DFT results

r2SCAN run on Li3LaAs2 (P-3m1) finished: D_calc = 4.446 g/cm3, a-axis length = 4.348 Å, unit-cell parameter c = 7.061 Å, La-site bond length averaged over the 14 nearest neighbours = 3.373 Å [lab value: a = 4.357 Å (single crystal, single-crystal X-ray diffraction)]
r2SCAN run on In5AlN3As3 (P3m1) finished: D_calc = 5.845 g/cm3, nearest-neighbor distance averaged over all atoms = 2.249 Å, a-axis length = 3.858 Å, unit-cell parameter c = 19.12 Å, As-site bond length averaged over the 4 nearest neighbours = 2.529 Å
r²SCAN+D3(BJ) run on Zn4SbP3Br4 (Cm) finished: D_calc = 4.369 g/cm3, nearest-neighbor distance averaged over all atoms = 2.367 Å, a-axis length = 8.401 Å, lattice parameter b = 7.350 Å, unit-cell parameter c = 10.02 Å, cell angle beta (conventional cell) = 102.1 degrees
r2SCAN run on CoRhAs2 (Pmn21) finished: D_calc = 8.937 g/cm3, nearest-neighbor distance averaged over all atoms = 2.373 Å, a-axis length = 3.539 Å, lattice parameter b = 5.488 Å, unit-cell parameter c = 5.963 Å, d_min(Rh–any atom) = 2.357 Å
PBEsol run on Ru7Ir (I4/mmm) finished: D_calc = 13.88 g/cm3, nearest-neighbor distance averaged over all atoms = 2.664 Å, a-axis length = 3.775 Å, unit-cell parameter c = 15.11 Å, mean first-shell distance at the Ru site = 2.779 Å
PBEsol run on TlRhSe2 (R-3m) finished: D_calc = 8.841 g/cm3, nearest-neighbor distance averaged over all atoms = 2.670 Å, a-axis length = 3.797 Å, Tl-site bond length averaged over the 6 nearest neighbours = 3.171 Å
r²SCAN+rVV10 run on PdGaF6 (C2/m) finished: D_calc = 4.948 g/cm3, nearest-neighbor distance averaged over all atoms = 1.911 Å, a-axis length = 4.981 Å, lattice parameter b = 8.132 Å, unit-cell parameter c = 4.993 Å, cell angle beta (conventional cell) = 105.7 degrees
r2SCAN run on pseudocubic Si3P4 (P-43m) finished: D_calc = 2.643 g/cm3, nearest-neighbor distance averaged over all atoms = 2.271 Å, a-axis length = 5.076 Å, P-site bond length averaged over the 3 nearest neighbours = 2.271 Å [lab value: Si3P4 (P-43m): a = 5.04 Å (nanostructure, powder X-ray diffraction)]
r2SCAN run on Ba2NiAs2 (I4/mmm) finished: D_calc = 4.688 g/cm3, nearest-neighbor distance averaged over all atoms = 2.642 Å, a-axis length = 4.727 Å, unit-cell parameter c = 15.32 Å, mean first-shell distance at the As site = 2.206 Å
r2SCAN run on VCrPt14 (Imm2) finished: D_calc = 19.41 g/cm3, nearest-neighbor distance averaged over all atoms = 2.729 Å, a-axis length = 5.487 Å, lattice parameter b = 9.296 Å, unit-cell parameter c = 9.509 Å, Cr-site bond length averaged over the 12 nearest neighbours = 2.794 Å
PBEsol run on Co2PdFe9 (P4/mmm) finished: D_calc = 8.758 g/cm3, nearest-neighbor distance averaged over all atoms = 2.443 Å, a-axis length = 4.012 Å, unit-cell parameter c = 8.562 Å, Fe-site bond length averaged over the 12 nearest neighbours = 2.580 Å
r2SCAN run on Cu3Te2 (Cmcm) finished: D_calc = 7.858 g/cm3, nearest-neighbor distance averaged over all atoms = 2.643 Å, a-axis length = 3.960 Å, lattice parameter b = 13.04 Å, unit-cell parameter c = 7.297 Å, mean first-shell distance at the Cu site = 2.842 Å
rev-vdW-DF2 run on MnGe2F6 (P-1) finished: D_calc = 3.519 g/cm3, nearest-neighbor distance averaged over all atoms = 1.921 Å, a-axis length = 5.109 Å, lattice parameter b = 5.138 Å, unit-cell parameter c = 6.148 Å, Mn-site bond length averaged over the 4 nearest neighbours = 2.116 Å
r2SCAN run on CrRhGa (P3m1) finished: D_calc = 8.887 g/cm3, nearest-neighbor distance averaged over all atoms = 2.571 Å, a-axis length = 4.281 Å, unit-cell parameter c = 5.290 Å, Rh-site bond length averaged over the 14 nearest neighbours = 2.809 Å
PBEsol run on rock-salt VC (Fm-3m) finished: D_calc = 5.957 g/cm3, nearest-neighbor distance averaged over all atoms = 2.063 Å, a-axis length = 4.125 Å, d_min(V–any atom) = 2.063 Å [lab value: density 5.77 g/cm³ (specific gravity), a = 4.14 Å]
PBEsol run on fluorite-type americium(IV) oxide, +1.5% biaxial strain in the (001) plane finished: D_calc = 11.84 g/cm3, nearest-neighbor distance averaged over all atoms = 2.323 Å, minimum first-shell coordination distance d_min of O = 2.323 Å, longest O–X distance (X = first-shell neighbor) = 2.323 Å, lattice strain Δd/d_0 of the (001) planes = -0.984 % [lab value: unstrained AmO2 (Fm-3m): density 11.68 g/cm³]
PBEsol run on Os3Ge (Pm-3m) finished: D_calc = 18.82 g/cm3, nearest-neighbor distance averaged over all atoms = 2.717 Å, a-axis length = 3.843 Å, Os-site bond length averaged over the 12 nearest neighbours = 2.717 Å
r2SCAN run on BaTaAs2 (P63/mmc) finished: D_calc = 7.977 g/cm3, nearest-neighbor distance averaged over all atoms = 2.801 Å, a-axis length = 3.899 Å, unit-cell parameter c = 14.81 Å, Ta-site bond length averaged over the 6 nearest neighbours = 2.670 Å
r2SCAN run on LuNiPb (P63mc) finished: D_calc = 11.87 g/cm3, nearest-neighbor distance averaged over all atoms = 2.734 Å, a-axis length = 4.481 Å, unit-cell parameter c = 7.094 Å, Ni-site bond length averaged over the 7 nearest neighbours = 2.785 Å
r2SCAN run on ZnMoN2 (P3m1) finished: D_calc = 7.816 g/cm3, nearest-neighbor distance averaged over all atoms = 2.083 Å, a-axis length = 2.904 Å, unit-cell parameter c = 22.03 Å
r2SCAN run on HfGeW2Si2 (Amm2) finished: D_calc = 12.09 g/cm3, nearest-neighbor distance averaged over all atoms = 2.601 Å, a-axis length = 3.559 Å, lattice parameter b = 4.230 Å, unit-cell parameter c = 12.31 Å, Ge-site bond length averaged over the 10 nearest neighbours = 2.808 Å
PBEsol run on Pd5Al3 (Cmmm) finished: D_calc = 9.000 g/cm3, nearest-neighbor distance averaged over all atoms = 2.583 Å, a-axis length = 7.166 Å, lattice parameter b = 8.010 Å, unit-cell parameter c = 3.941 Å, Pd-site bond length averaged over the 8 nearest neighbours = 2.677 Å [lab value: Pd5Al3 (Pbam): density 9.073 g/cm³ (X-ray)]
HSE06 run on Ca2SnGeO6 (I4/m) finished: D_calc = 5.353 g/cm3, nearest-neighbor distance averaged over all atoms = 2.012 Å, a-axis length = 5.387 Å, unit-cell parameter c = 7.856 Å, Sn-site bond length averaged over the 6 nearest neighbours = 2.036 Å
r2SCAN run on K2MgCl2Br2 (I4/mmm) finished: D_calc = 2.748 g/cm3, nearest-neighbor distance averaged over all atoms = 2.765 Å, a-axis length = 4.941 Å, unit-cell parameter c = 16.50 Å, Mg-site bond length averaged over the 6 nearest neighbours = 2.541 Å
r2SCAN run on BeMg3S4 (I-42m) finished: D_calc = 2.148 g/cm3, nearest-neighbor distance averaged over all atoms = 2.260 Å, a-axis length = 5.477 Å, unit-cell parameter c = 10.83 Å, Mg-site bond length averaged over the 4 nearest neighbours = 2.442 Å
r2SCAN run on Ir4MgZnHf2 (I4/mmm) finished: D_calc = 16.16 g/cm3, nearest-neighbor distance averaged over all atoms = 2.732 Å, a-axis length = 6.109 Å, unit-cell parameter c = 6.694 Å, Hf-site bond length averaged over the 8 nearest neighbours = 2.732 Å
r2SCAN run on CrWPt6 (P-6m2) finished: D_calc = 19.34 g/cm3, a-axis length = 5.521 Å, unit-cell parameter c = 4.576 Å, W-site bond length averaged over the 12 nearest neighbours = 2.766 Å
r2SCAN run on Ga4NP2As (P3m1) finished: D_calc = 4.808 g/cm3, nearest-neighbor distance averaged over all atoms = 2.225 Å, a-axis length = 3.734 Å, unit-cell parameter c = 12.29 Å, mean first-shell distance at the Ga site = 2.291 Å
r2SCAN run on Co6AlGaSi4 (P6/mmm) finished: D_calc = 6.157 g/cm3, nearest-neighbor distance averaged over all atoms = 2.325 Å, a-axis length = 4.895 Å, unit-cell parameter c = 7.312 Å, Co-site bond length averaged over the 10 nearest neighbours = 2.393 Å
r2SCAN run on KAgCl3 (R-3c), started as R3c finished: D_calc = 3.292 g/cm3, nearest-neighbor distance averaged over all atoms = 2.684 Å, a-axis length = 7.160 Å, unit-cell parameter c = 17.27 Å, d_min(Ag–any atom) = 2.538 Å
r2SCAN run on CaMgTl2Al (I-4m2) finished: D_calc = 6.524 g/cm3, nearest-neighbor distance averaged over all atoms = 2.959 Å, a-axis length = 4.486 Å, unit-cell parameter c = 12.65 Å, Tl-site bond length averaged over the 5 nearest neighbours = 2.838 Å
PBEsol run on Ag2Au5 (R-3m) finished: D_calc = 16.87 g/cm3, nearest-neighbor distance averaged over all atoms = 2.867 Å, a-axis length = 2.882 Å, unit-cell parameter c = 49.30 Å, Au-site bond length averaged over the 12 nearest neighbours = 2.882 Å